PBEsol predicts that wurtzite gallium monophosphide has a computed band gap of 1.27 eV. Measurements on GaP (P63mc) find a band gap of 2.19 eV (nanostructure, film, 10 K, photoluminescence excitation).
SCAN predicts that a 2D sheet of cadmium dichloride (CdCl₂) [R3̄m] (2-layer stack) has an electron affinity of 3.98 eV.